DFT results

At the r2SCAN+rVV10 level, a 2D sheet of InSbSe in Pm (4-layer stack) (remark: doubtful: the gap is so narrow that the bands may be inverted) shows a hole mass (harmonic mean over directions) of 1.601 m_e. According to GGA-PBEsol, InSn5O3F3Br3 in P1 (pair in the middle configuration) has a lattice constant a of 7.988 Å, a lattice constant b of 9.087 Å, a lattice constant c of 8.884 Å and a shortest distance between the two In atoms of 4.102 Å. According to r2SCAN+rVV10, the (110) surface of Ti3FeIr2 in P4/mmm (8.2 Å film) (remark: doubtful) has a work function of 4.41 eV. According to HSE, a neutral scandium vacancy (Vac_Sc) in scheelite-type ScVO4 (24-atom simulation cell) has a theoretical widest gap near the Fermi level of 1.683 eV, a theoretical gap between filled and empty levels of 0.447 eV, a net spin moment of the cell of 3 μB and a largest spin moment on one atom of 0.524 μB. Measurements on undoped ScVO4 (I41/amd) find an optical gap of 3.49 eV (77 K, lowest band of the luminescence excitation spectrum). According to TM, a neutral phosphorus vacancy (VP) (site 6 of 6) in In2AlP3 in Pm (24 atoms per supercell, pure elements as reference) (remark: doubtful: it includes the strain energy of another functional's geometry) has a defect formation energy of 3.16 eV. According to HSE, a neutral In vacancy in InGeBr3 in P-1 (30-atom cell) has a theoretical widest gap near the Fermi level of 2.114 eV and a theoretical gap between filled and empty levels of 0.000 eV. At the GGA-PBEsol level, In4AlGa7P6As6 in P1 shows an energy of formation of -0.27 eV per atom. According to r²SCAN, Lu2ZrO5(001) surface in Cmcm (slab thickness = 5.4 Å) has an electron affinity of 1.34 eV. According to HISS, Ca2V2O7(110) surface in C2/m (slab thickness = 11.2 Å) has an ionization potential of 8.51 eV. At the r2SCAN+rVV10 level, Rh substituting for Pt in Ba4PtO6 in R-3c (1 in 4) shows a net spin moment of the cell of 1 μB and a largest spin moment on one atom of 0.505 μB. According to HSE, B5P2AsSb2 in C2 has a theoretical widest gap near the Fermi level of 1.682 eV and a theoretical gap between filled and empty levels of 1.682 eV. At the TASK level, GaAl2Te3 in C2/m shows a mean electron mass of 0.39 electron masses. According to HSE12, a thin film exposing the (010) face of NbPd2 (approx. thickness 10 Å, Ni instead of the outermost Pd) has a density of states within about 0.2 eV of the Fermi level of 0.468 states/eV per atom. At the r²SCAN level, CaAg2GeS4(100) surface in I222 (slab thickness = 13.5 Å) shows a surface energy of 0.27 J/m². At the GAM level, a 2D sheet of Mg2Al2S2Se3 shows a theoretical widest gap near the Fermi level of 1.512 eV and a theoretical gap between filled and empty levels of 1.512 eV. According to GGA-PBEsol, substitutional titanium on the zirconium site (TiZr) (13-fold site) in Zr6FeSb2 in P-62m (Ti doping level: 2.78%) has a density of states within about 0.4 eV of the Fermi level of 0.956 states/eV per atom. At the r²SCAN level, a neutral tin-on-lead antisite defect (SnPb) (site 4 of 4) in Pb8Sn2S5Se5 in P-1 (40 atoms per supercell, pure elements as reference) (remark: doubtful: the cells may differ in a second way, such as a distortion that only some of them made, so their differences needn't come from the stated change) shows a defect formation energy of 0.53 eV. At the HSE06+D3 level, ScSeCl in Pmmn shows a volume of 25.4 Å³ per atom. At the r2SCAN+SOC level, Mo3Pt2Cu3 in P-4m2 shows a density of states within about 0.4 eV of the Fermi level of 0.595 states/eV per atom. According to GGA-PBEsol, CaYPt4Sn2 in P-6m2 has an energy of formation of -0.89 eV per atom. At the HSE06+D3 level, a 2D sheet of HfNAt in Pmmn (1L) shows a mean distance to the nearest neighbour of 2.421 Å, a height between the outermost atoms of 6.382 Å, a lattice constant a of 3.731 Å and a lattice constant b of 4.081 Å. At the PET-OMAD-S (machine-learned potential) level, Ti2NbAl3(11-20) surface in P-3m1 (slab thickness = 9.0 Å) shows a surface energy of 1.72 J/m². According to r²SCAN, ZrCoNiZn in I-4m2 has a density of 8.357 g/cm³, a mean distance to the nearest neighbour of 2.608 Å and a mean distance from Zr to its 12 nearest neighbours of 2.721 Å. At the GGA-PBEsol level, trigonal K2SiH6(11-20) surface (slab thickness = 7.9 Å) shows an electron affinity of 2.49 eV.